With DD-RSH-CAM with spin-orbit coupling, we obtain for Bi<sub>2</sub>BaO<sub>6</sub> in P-31m, No. 162 a calculated band gap E<sub>g</sub> of 4.2 eV. Experimentally, it has an optical gap of 1.93 eV (diffuse reflectance).
With r²SCANh, we obtain for CuGeAsS in R3m a calculated band gap E<sub>g</sub> of 0.3 eV.
With r²SCAN+rVV10, we obtain for Ba2Cu2Cd2S5 in C2/m a calculated band gap E<sub>g</sub> of 1.6 eV. As measured, it has a band gap of 2.21 eV (UV-vis diffuse reflectance).
Calculations on MgAl(HPO<sub>4</sub>)(PO<sub>4</sub>)·2H<sub>2</sub>O in P2<sub>1</sub>, No. 4 with HSE06 yield a calculated band gap E<sub>g</sub> of 7.3 eV.